[r²SCAN+rVV10] C14H10Cl2N2 (P2_1/c): V/N = 10.4 Å3/atom
[r2SCAN meta-GGA] Na6CdSi2 (C2/m): V/N = 25.6 Å3/atom
[r2SCAN meta-GGA] actinium tin oxide (Ac2Sn2O7) (Fd-3m): V/N = 14.8 Å3/atom
[r²SCAN+U+rVV10] cesium thallium manganese bromide (Cs3TlMn2Br8) (P-3m1): V/N = 39.2 Å3/atom
[r2SCAN meta-GGA] intermetallic Cu2Au12Zn5 (C2/m): V/N = 16.6 Å3/atom
[r2SCAN meta-GGA] copper molybdenum oxide (Cu2MoO5) (C2/m): V/N = 13.3 Å3/atom
[r2SCAN meta-GGA] Na2Sc2TeS6 (C2/m): V/N = 22.6 Å3/atom
[r²SCAN+U] K3Mn2Cl2F5 (I4/mmm): V/N = 18.0 Å3/atom
[r2SCAN meta-GGA] intermetallic YIrGa (Pnma): V/N = 18.9 Å3/atom
[r2SCAN meta-GGA] Sc3Mg8 (R-3m): V/N = 22.6 Å3/atom
[r2SCAN meta-GGA] Zr6NiSe2 (P-62m): V/N = 19.4 Å3/atom
[r2SCAN meta-GGA] K3Sm(BO3)2 (Pnma): V/N = 14.9 Å3/atom
[r2SCAN meta-GGA] intermetallic Ba2SrIn2 (C2/m): V/N = 40.1 Å3/atom
[r2SCAN meta-GGA] Zn3Sn (P-1): V/N = 19.3 Å3/atom
[r²SCAN+rVV10] C22H16N2 (P-1): V/N = 9.9 Å3/atom; vs experimental value: volume 10.49 Å³/atom (173 K, diffraction)
[r2SCAN meta-GGA] intermetallic MnNi3 (Cmmm): V/N = 11.3 Å3/atom; vs experimental value: MnNi3 (Pm-3m): volume 11.60 Å³/atom (diffraction)
[r2SCAN meta-GGA] MnPdSi (P-62m): V/N = 14.3 Å3/atom
[r2SCAN meta-GGA] La3O3Cl (R-3): V/N = 21.8 Å3/atom
[r2SCAN meta-GGA] NaLa5S8 (I-4): V/N = 24.0 Å3/atom
[r²SCAN+rVV10] cesium vanadium sulfide (Cs3VS4) (Pnma): V/N = 33.5 Å3/atom; vs experimental value: volume 33.38 Å³/atom (153 K, diffraction)
[r²SCAN+rVV10] C5H12N2O (P2_1/c): V/N = 7.8 Å3/atom; vs experimental value: volume 8.62 Å³/atom (293 K, diffraction)
[r2SCAN meta-GGA] intermetallic MgRuIn (Cmcm): V/N = 17.5 Å3/atom
[r2SCAN meta-GGA] Ni2PdPtGe2 (P4mm): V/N = 13.5 Å3/atom
[r2SCAN meta-GGA] Th3As2N2 (C2/m): V/N = 22.6 Å3/atom